Fe2C in I4/mcm was studied in r2SCAN, where its DOS within ~0.2 eV of E_F equals 0.720 states/eV per atom, its spin polarization around the Fermi energy equals -10.04 % and its maximum local spin moment equals 2.371 μ_B.
Within HSE06, Ag2 Au2 Ba1 Ca1 in No. 164 (remark: without LO-TO splitting) is found to have a highest phonon wavenumber at q = 0 (without LO–TO splitting) of 170 cm^-1.
Within mBJ, Al3 As2 Cu1 Se2 in No. 115 is found to have a hole conductivity effective mass (directional harmonic mean) of 0.705 m_0.
Within HSE06, orthorhombic ZnGeN2 in No. 33 is found to have a computed band gap E_g of 3.3 eV. In experiments on it, the band gap is 3.4 eV (beta-NaFeO2-type orthorhombic, powder, UV-vis diffuse reflectance).
Within r2SCAN, Cu1 Ga2 Li1 Se4 in No. 121 (uniaxially strained by +1% along [100]) is found to have a lowest q = 0 optical phonon frequency ν_opt (minus sign if imaginary) of 71.05 cm^-1.
Within QSGW, Li7 O6 Ta1 in No. 146 (uniaxially strained by +2.4% along [0001]) is found to have a computed direct band gap of 8.373 eV.
Ag2 Ga1 Sn1 Sr1 in No. 107 was studied in PBEsol, where its formation energy equals -0.4 eV/atom.
Within PBEsol, Y3RuZn2 in P4/mmm is found to have an intrinsic resistivity at 300 K of 36 μΩ-cm.